Computed values

PBE run on SnTiBa2O6 (P4mm) finished: formation energy = -2.59 eV/atom
PBEsol run on PbMnTi2O6 (P4/mmm) (remark: doubtful) finished: hole mass (harmonic mean over directions) = 1.667 m_e
PBE+D3(BJ) run on Ga5PSb4 (R3m) (remark: doubtful: it includes the strain energy of another functional's geometry) finished: formation energy = -0.11 eV/atom
PBEsol run on Hg2BrI (I4mm), under biaxial strain of +3% in the (110) plane, other dimensions fixed finished: electron effective mass = 0.31 m_e
r2SCAN+SOC run on double perovskite ReSr2LiO6 (Fm-3m), uniaxially strained by +3% along [111], zero transverse strain finished: calculated smallest direct gap = 2.186 eV
PBEsol run on Ni3B (Pnma), +1.2% uniaxial deformation along [010] finished: volume = 9.1 Å³/atom [experimental value: unstrained Ni3B (Pnma): volume 9.48 Å³/atom (293 K, diffraction)]
PBEsol run on MoSi (Cmmm), in the TiSi lattice finished: mean distance to the nearest neighbour = 2.623 Å, mean distance from the Mo site to its 12 nearest neighbours = 2.721 Å
MEAM (force field) run on Ni7FeMn6 (P4/mmm) finished: volume = 11.7 Å³/atom
PBE run on MoW2TaP4 (Cm) finished: density of states within about 0.2 eV of the Fermi level = 0.429 states/eV per atom
WC run on AgCoMo3Nb3 (R3) finished: density of states within about 0.2 eV of the Fermi level = 1.162 states/eV per atom, spin polarisation near the Fermi level = 10.20 %, largest spin moment on one atom = 0.921 μB
PBE run on MnP-type NiSi, uniaxially strained by +2% along [001], zero transverse strain finished: mean distance to the nearest neighbour = 2.297 Å, shortest distance from Ni to its first shell of neighbours = 2.297 Å, longest distance from Ni to its first shell of neighbours = 2.762 Å
LDA run on Li2TaNbO6 (C2), -2.25% biaxial strain in the (001) plane, other dimensions held finished: mean distance to the nearest neighbour = 1.949 Å, shortest distance from Nb to its first shell of neighbours = 1.930 Å, longest distance from Nb to its first shell of neighbours = 1.993 Å
PBEsol run on Ga2PSb (R3m), pressure: 2 GPa (remark: doubtful) finished: density of states within about 0.2 eV of the Fermi level = 0.037 states/eV per atom
PBE run on ZrHf3O8 (Pmm2), -1.6% isotropic strain within the (100) plane (remark: doubtful) finished: hole mass (harmonic mean over directions) = 1.753 m_e
PBE run on D022 Al3V finished: volume = 14.7 Å³/atom
MACE-MPA-0 (machine-learned potential) run on TaW3 (Pm-3n) finished: volume = 16.7 Å³/atom
PBE run on TiSSe, isolated sheet (remark: doubtful) finished: work function = 5.45 eV
PBEsol run on BiAgO2 (P4mm), pressure: 3 GPa (remark: doubtful) finished: lattice constant c = 3.516 Å
vdW-DF-C09 run on rutile-type MgF2, uniaxially strained by +1.6% along [110], zero transverse strain finished: electron effective mass = 0.52 m_e
PBEsol run on SnO, isolated sheet, ε_xx = +1%, other strain components zero, x ∥ shortest lattice vector finished: electron affinity = 2.50 eV
SCAN run on TlAlPAs (R3m) finished: formation energy = -0.23 eV/atom
PBEsol run on Ta3Al3As8 (P-6) finished: formation energy = 0.10 eV/atom
r2SCAN run on WP2 (C2/m), at 3 GPa finished: density of states within about 0.2 eV of the Fermi level = 0.256 states/eV per atom
PBE run on ZrHfO4 (I4_1/a), uniaxially strained by +1.5% along [001], zero transverse strain (remark: doubtful) finished: hole mass (harmonic mean over directions) = 1.327 m_e
PBEsol run on cubic HfPbO3 (Pm-3m) finished: bulk modulus = 181 GPa [experimental value: HfPbO3 (orthorhombic perovskite, Pbam): bulk modulus 142 GPa]
HSE06@PBE run on tetragonal BiOCl, pressure: 8 GPa finished: calculated smallest direct gap = 4.120 eV [experimental value: BiOCl (P4/nmm) at ambient pressure: smallest direct gap 3.5 eV (298 K, optical absorption)]
PBEsol run on Bi4PO4I (C2/m), -0.75% isotropic strain within the (001) plane finished: lattice constant a = 12.61 Å, lattice constant b = 3.832 Å, lattice constant c = 8.193 Å, density = 9.204 g/cm³, mean distance to the nearest neighbour = 2.413 Å, shortest distance from O to its first shell of neighbours = 2.215 Å
HSE06@PBE run on BPS4 (I222), +2.4% biaxial strain in the (001) plane finished: calculated band gap = 3.14 eV [experimental value: unstrained BPS4 (alloy, Ibam): band gap 3.3 eV (UV-vis-NIR spectroscopy)]
PBEsol run on Ga5PAs2Sb2 (R3m) (remark: doubtful) finished: density of states within about 0.2 eV of the Fermi level = 0.037 states/eV per atom
PBE run on wurtzite ZnSe, +0.75% isotropic strain within the (0001) plane finished: volume = 24.5 Å³/atom [experimental value: unstrained ZnSe (P63mc): volume 22.39 Å³/atom (diffraction)]
PBEsol run on SiGe (P3m1) finished: electron effective mass = 0.27 m_e
PET-MAD-S 1.6+D3(BJ) (machine-learned potential) run on Nb4As3P (C2) finished: volume = 16.9 Å³/atom